DFT results

- manganese iron gallium oxide (MnFeGaO$_4$) (Imma): r2SCAN+U ΔE$_f$ -1.93 eV per atom
- Dy2TeS2 (Immm), start: r²SCAN, carriers: holes: G₀W₀@r2SCAN (remark: without spin-orbit coupling) minimum directional hole effective mass (G₀W₀) 0.21 mₑ, hole mass m$_h$ at the G_0W_0 level (max. over directions) 2.61 mₑ, assured DOS mass m$_d$* for holes from G₀W₀ 0.74 mₑ, hole complexity factor (G0W0) 2.2, assured hole Fermi-surface complexity factor N$_v$*K* at the G₀W₀ level 2.2
- SrPt3Al2 (P6/mmm): r2SCAN mass per unit volume 11.03 g cm⁻³, energy relative to competing phases -37 meV/atom, cohesive energy 5.44 eV per atom, DOS at the Fermi level 0.22 per eV per atom
- Mn(NO$_3$)$_2$ (manganese dinitrate) (Pa-3): r2SCAN+rVV10 incompressibility 36 GPa
- Sc8Se3S4 (C2/m): r2SCAN+rVV10 net magnetic moment μ 0.00 μ_B/atom
- Sc-Ti compound ScTi (Pbcm): r2SCAN+rVV10 G 42 GPa, Young's modulus (Y) 105 GPa
- LaAlTeO$_6$ (P312): r2SCAN volume 13.0 Å³/atom
- NaCrSi$_2$O$_6$ (C2/c): r2SCAN+U incompressibility 133 GPa [measured: bulk modulus 134 GPa (with a fitted pressure derivative of 2.0, by high-pressure x-ray diffraction, on a single crystal)]